Pb4Sn4Se2SbTe5 [R3m], middle pair
functional: r2SCAN+rVV10
pair interaction energy E_int (negative values indicate attraction): 0.185 eV

CaSc4Pd5, (110) thin film, thickness ≈ 9 Å, indices referred to the ordered cell, Sr substituted for the outermost Ca
functional: DFT-r2SCAN
vacuum work function: 3.2 eV

ReB2-type ruthenium diboride
functional: DFT (LDA)
calculated energy gap: 0.0 eV
experiment: RuB2 (orthorhombic layered, puckered boron honeycomb, Pmmn): band gap = 0 eV (metallic, no gap)

HgN2 [C2/m]
functional: DFT-HSE06
calculated Eg (direct): 1.505 eV
hole conductivity effective mass (directional harmonic mean): 0.428 m_0

Cu3Al3SiSe8 [P-4, No. 81]
functional: DFT-r2SCAN
mass density: 4.624 g/cm^3
mean nearest-neighbour distance: 2.369 Å
a-axis length: 5.600 Å
c-axis length: 10.67 Å
average bond length from Al to its 4 closest atoms: 2.402 Å

Pt5AgZn6 [Cmmm, No. 65], neutral platinum vacancy (site 1 of 3), 36-atom cell, μi = μi(pure element)
functional: DFT-PBEsol
formation energy E_f: 1.8 eV

lanthanum diselenide(0 0 1) surface [P2_1/c, No. 14], 16.8 Å slab
functional: DFT-HSE06
E_surf: 0.7 J/m²

BaCa2Mg2In2(11-20) surface [R-3m, No. 166], 10.2 Å slab
functional: AM05
remark: doubtful: it includes the strain energy of another functional's geometry
E_surf: 0.8 J/m²

AgNi5Te8 [I-4m2], neutral Ni vacancy (4-fold site), 28-atom cell, from the pure elements
functional: MACE-MPA-0 (machine-learned potential)
formation energy E_f: 0.2 eV

Pd3NiS4 [P4_2/m, No. 84], neutral nickel vacancy, 32 atoms/cell
functional: M11
remark: doubtful
net spin magnetisation per cell: 0.000 Bohr magnetons

Ti2NiAu [P4mm, No. 99]
functional: DFT-PBEsol
θD from the mean sound velocity: 350.1 K

Bi3SbS2Se4 [Pm, No. 6]
functional: rVV10
volume: 28 Å³/atom

ordered Sc2PSe0.25S0.75 [Fmm2, No. 42]
functional: PET-OMAD-S (machine-learned potential)
volume: 18 Å³/atom

YMoN3 [Ama2], (100) surface, 7.4 Å film
functional: DFT-HSE06
EA: 2.2 eV

BaSrCuAsO [Pm, No. 6]
functional: r2SCAN+rVV10
volume: 23 Å³/atom

ordered CoTeCl0.5Br0.5 [Pmm2, No. 25], neutral tellurium vacancy (site 2 of 2), 24 atoms/cell
functional: DFT (LDA)
remark: doubtful
density of states within about 0.4 eV of the Fermi energy: 1.048 states/eV per atom

boron nitride [F-43m, No. 216], manganese-on-boron substitution, 1/27 substitution
functional: DFT-r2SCAN
a-axis length: 3.649 Å
average distance from the dopant site to its 4 nearest neighbors: 1.810 Å
atomic volume change ΔΩ/Ω0: 3.330 %

RuRh2(11-20) surface [P-3m1, No. 164], 4.0 Å slab
functional: DFT-HSE06
remark: doubtful: it includes the strain energy of another functional's geometry
E_surf: 2.6 J/m²

Ni3Sn2Sb2 [Cm, No. 8]
functional: GAM
remark: doubtful: it includes the strain energy of another functional's geometry
enthalpy of formation: -0.1 eV atom⁻¹

KNaZnO2(0 0 1) surface [C2/c, No. 15], 8.9 Å slab
functional: DFT-PBEsol
EA: 2.0 eV

manganese monoselenide [Amm2, No. 38], arsenic-on-selenium substitution (5-fold site), 1/12 substitution
functional: DFT (LDA)
remark: doubtful: the moment doesn't fit the electron count, so bands are partly filled on this k-mesh
net spin magnetisation per cell: 0.677 Bohr magnetons
largest atomic spin magnetic moment: 4.390 Bohr magnetons

CsCl-type TiRu, lead-on-ruthenium substitution, 1/16 substitution
functional: DFT-r2SCAN
substitution energy E_sub: 3.4 eV

Zr2S3 [R-3], (11-20) surface, 6.1 Å film
functional: DFT-r2SCAN
density of states within about 0.2 eV of the Fermi energy: 0.351 states/eV per atom

TbPo [Fm-3m], (110) surface, 9.0 Å film
functional: DFT-PBEsol
spin polarisation near the Fermi level: -84.15 %
largest atomic spin magnetic moment: 5.646 Bohr magnetons